Calculated properties

Formula  Space group  System  Functional  Remark  net magnetization [μB per atom]  experiment
MoN2F4  P-1  at 1 GPa  PBEsol+SOC  -  0.3  -
rhombohedral Ba2SrMn2O8 (barium strontium manganese oxide)  R-3m, rhombohedral  -  hybrid DFT (HSE06)  -  0.3  -
RePtMo2S8  P-6m2  -  BEEF-vdW  -  0.0  -
hexagonal manganese carbodiimide  P-6m2, hexagonal  -  AM05  -  0.0  -
Eu2Mg2SiGe  Pmc21  -  hybrid DFT (HSE06)  -  2.3  -
Ir2CoNi  C2/m  -0.75% uniaxial strain along [100]  BLYP  -  0.6  -
monoclinic MnC2N2SeS  Cm, monoclinic  -  DFT (LDA)  not the ground state  0.7  -
cubic perovskite strontium ferrate(IV)  Pm-3m, cubic  uniaxially strained by +4.5% along [001]  DFT-PBEsol  -  0.7  unstrained SrFeO3 (Pm-3m): saturation moment per atom = 0.7 μB (in a saturating field, 4 K, pulsed-field magnetization along [111])